First-principles data

PbSSeSn (R3m) (-0.8% [1-100] uniaxial strain) was studied in r2SCAN+rVV10, where its volume per atom equals 26.5 Å^3/atom.

Within HSE06, CaCd2ZnSe4 (R3m) (at 2 GPa) is found to have a volume per atom of 27.9 Å^3/atom.

Zr4AgAl3 (I4/mmm) was studied in r2SCAN-L, where its volume per atom equals 19.3 Å^3/atom.

Within PBEsol, ordered Mg2Si0.5Ge0.5O4 (P3m1) is found to have a volume per atom of 10.7 Å^3/atom.

BaZnGa2Al (I-4m2) (+2% uniaxial strain along [001]) was studied in HSE06, where its volume per atom equals 22.6 Å^3/atom.

When TlCl (Pm-3m) is measured, the volume is 29.68 Å³/atom (diffraction). Within r2SCAN+rVV10, thallium chloride (Cmcm) is found to have a volume per atom of 29.4 Å^3/atom.

CN2Nb3 (P-62m) was studied in r2SCAN+D3(BJ)-ATM, where its volume per atom equals 11.0 Å^3/atom.

BLiMgN2 (I-4m2) was studied in r2SCAN, where its volume per atom equals 12.5 Å^3/atom.

When TiO2 (P42/mnm) is measured, the volume is 10.41 Å³/atom (diffraction). Within MACE-MPA-0 (machine-learned potential), bronze-phase titanium dioxide is found to have a volume per atom of 12.3 Å^3/atom.

CaF6VZn (P312) (+2.4% biaxial strain parallel to (0001)) was studied in MACE-MPA-0 (machine-learned potential), where its volume per atom equals 14.0 Å^3/atom.

Within MS-B86bl, ordered Sr0.5Ca0.5TiO3 (R3) is found to have a volume per atom of 13.0 Å^3/atom.

NbScSn (P4/nmm) was studied in r2SCAN, where its volume per atom equals 21.7 Å^3/atom.

Experimentally, AuKS (Cmcm) has a volume of 26.89 Å³/atom (diffraction). AuKS (Cmcm) was studied in vdW-DF3-opt2, where its volume per atom equals 26.5 Å^3/atom.

Within PBEsol, BaLaSn2Zn2 (P-3m1) is found to have a volume per atom of 27.8 Å^3/atom.

Within rMS-RPBEl, Ta2VW (P4/mmm) is found to have a volume per atom of 16.2 Å^3/atom.

Within optB88-vdW, Ga2NiZr6 (P-62m) is found to have a volume per atom of 19.8 Å^3/atom.

Measurements on unstrained SnO2 (P42/mnm) find a volume of 11.91 Å³/atom (diffraction). Within PET-OMat-S+D3(BJ) (machine-learned potential), rutile SnO2 (P42/mnm) (-0.75% biaxial strain in the (100) plane) is found to have a volume per atom of 12.4 Å^3/atom.

Within r2SCAN, ordered Mg0.2Cd0.4Zn0.4Se (Imm2) is found to have a volume per atom of 25.8 Å^3/atom.

When TiSe2 (P-3m1) is measured, the volume is 21.80 Å³/atom (diffraction). Within HSE06, titanium diselenide (P42/mnm) is found to have a volume per atom of 22.5 Å^3/atom.

Within r2SCAN, ordered Zr0.5Hf0.5O2 (I41/a) is found to have a volume per atom of 11.1 Å^3/atom.

AlCa2O6Ta (Fm-3m) was studied in PBEsol, where its volume per atom equals 11.2 Å^3/atom.

Experiment gives Ta2O5 (Pmmm) at ambient pressure a volume of 12.73 Å³/atom (diffraction). Within PET-OMAD-S (machine-learned potential), tantalum pentoxide (C2/m) (at 9 GPa) is found to have a volume per atom of 12.8 Å^3/atom.

GeInN2Ti4 (P-6m2) was studied in PET-OMat-S (machine-learned potential), where its volume per atom equals 13.8 Å^3/atom.

Cl6CsSnTl (P312) was studied in r2SCAN+SOC, where its volume per atom equals 37.6 Å^3/atom.